Computed values

TaGaF3 (Pm-3m), on the lattice of VGaF3 by PBEsol (remark: doubtful: a missing or small moment may come from starting with too little spin, or none) → calculated band gap 0.00 eV
Cd4SSe2Te (I-4m2) by TPSS (remark: doubtful: it includes the strain energy of another functional's geometry) → energy of formation -0.42 eV/atom
Mn2NbTe4 (C2/m, No. 12) by PBEsol → calculated band gap 0.00 eV
Al2B6N5P3 (P3m1, No. 156) by PBEsol → energy of formation -0.59 eV/atom
Cd3Be2Te5 (Imm2) by r2SCAN → bulk modulus 47 GPa
Sn3P4 (P-43m, No. 215), 2 GPa by MACE-MPA-0 (machine-learned potential) → volume 24.6 Å³/atom
Nb5WCo4 (P4/mmm, No. 123) by r2SCAN → volume 14.6 Å³/atom
strontium diiodide (P63/mmc, No. 194) by SevenNet-l3i5 (machine-learned potential) → volume 39.3 Å³/atom; vs experiment: SrI2 (Pbca): volume = 41.45 Å³/atom (diffraction)
Ba4SrCaN2Bi2 (Cmmm, No. 65) by SevenNet-0 (machine-learned potential) (remark: without LO-TO splitting) → top optical phonon 337 cm-1
CsBiSSe (R3m, No. 160), +0.8% biaxial strain parallel to (0001) by r²SCAN+SOC → mean electron mass 0.25 m_e
ZnTe (P63mc), +2% biaxial strain in the (0001) plane, other dimensions held by r2SCAN → mean distance to the nearest neighbour 2.668 Å, shortest distance from Te to its first shell of neighbours 2.662 Å, longest distance from Te to its first shell of neighbours 2.687 Å
Sr3Zn (P4/mmm) by r2SCAN → volume 41.9 Å³/atom
Sn3Sc2Se3Te3 (C2/m) by r2SCAN → mean distance from the Sc site to its 6 nearest neighbours 2.920 Å
VTe2 (P63mc), at 0.5 GPa by rev-vdW-DF2 → density of states within about 0.2 eV of the Fermi level 0.675 states/eV per atom, spin polarisation near the Fermi level -0.59 %, orbital moment of the most magnetic element -0.013 μB
Pt2Al3 (P-3m1, No. 164), -2% [11-20] uniaxial strain by PET-MAD-S 1.6 (machine-learned potential) → volume 15.9 Å³/atom
InB3P3As (Cm, No. 8) by PBEsol → volume 15.2 Å³/atom
Si3W2C2N3 (R3m, No. 160), 16 GPa by LDA → calculated band gap 0.00 eV
Au4Ga (I-42m, No. 121) by PBEsol → density of states within about 0.2 eV of the Fermi level 0.394 states/eV per atom
Sb3Te3O (P63/m, No. 176) by r2SCAN → volume 30.7 Å³/atom
Ga2InPAs2 (P3m1) by r2SCAN → energy of formation -0.42 eV/atom
Ta5Nb (P-3m1, No. 164), -1.5% [0001] uniaxial strain by vdW-DF3-opt1 → calculated band gap 0.00 eV
Ga4AlBAs6 (P3m1, No. 156), -2% biaxial strain parallel to (11-20) by HSE06 → volume 20.7 Å³/atom
Ga5Al3As8 (Cm, No. 8), 4 GPa by LDA → volume 21.2 Å³/atom
ScGaN2 (P3m1, No. 156), 3 GPa by LDA → volume 12.3 Å³/atom